{"formula": "Ti3GeO4", "sg": "Imm2", "xc": "PBEsol", "DOS within ~0.2 eV of EF [states/eV per atom]": 0.443}
{"formula": "Ta2O5", "sg": "Pmmn", "xc": "HSE06@PBE", "theoretical band-gap energy [eV]": 4.00, "experiment": "Ta2O5 (phase not stated): band gap = 4.0 eV"}
{"formula": "β-TaNO", "sg": "P21/c", "xc": "r2SCAN", "volume per atom [A^3/atom]": 10.7, "experiment": "volume = 10.76 Å³/atom (diffraction)"}
{"formula": "BaCu2S2", "sg": "I4/mmm", "case": "+2% uniaxial strain along [100]", "xc": "GW (G₀W₀@PBE)", "theoretical band-gap energy [eV]": 0.82, "experiment": "unstrained BaCu2S2 (phase not stated): band gap = 2.3 eV"}
{"formula": "rock-salt magnesia", "xc": "PET-MAD-S 1.6 (machine-learned potential)", "volume per atom [A^3/atom]": 9.3, "experiment": "volume = 9.31 Å³/atom (296 K, diffraction)"}
{"formula": "Al3PAs2", "sg": "P3m1", "case": "-1% uniaxial strain along [11-20]", "xc": "PBE", "length of lattice vector a [Å]": 4.002, "unit cell dimension c [Å]": 19.64, "calculated density [g/cc]": 3.213, "average nearest-neighbor distance [Å]": 2.428, "minimum first-shell coordination distance d_min of Al [Å]": 2.389, "longest center-to-vertex distance in the Al coordination polyhedron [Å]": 2.480}
{"formula": "Pd2CuSn", "sg": "P3m1", "case": "at 8 GPa", "xc": "PBEsol", "theoretical band-gap energy [eV]": 0.00}
{"formula": "YZrCl2", "case": "nanosheet, +2.4% in-plane biaxial strain", "xc": "r2SCAN", "remark": "without LO-TO splitting", "top zone-centre optical mode [cm⁻¹]": 291}
{"formula": "Ga3AlP4", "sg": "Amm2", "case": "under 1.5 GPa", "xc": "PBEsol", "longest center-to-vertex distance in the P coordination polyhedron [Å]": 2.348, "relative volume change [%]": -1.675}
{"formula": "ScBi2TiO6", "sg": "R3", "xc": "PET-OMat-S (machine-learned potential)", "single-crystal elastic constant C44 [GPa]": 46.06, "Poisson's ratio (Voigt–Reuss–Hill average)": 0.344, "vL (polycrystal) [km s⁻¹]": 4.582, "shear sound speed (polycrystalline) [km s⁻¹]": 2.235, "Debye temperature from elastic constants [K]": 315.6}
{"formula": "CaCdCl4", "sg": "C2/m", "xc": "PBE+D3(BJ)", "average electron effective mass [m₀]": 0.48}
{"formula": "GeSSe", "case": "nanosheet, -1.5% in-plane biaxial strain", "xc": "LDA", "remark": "doubtful", "work function φ [eV]": 5.73}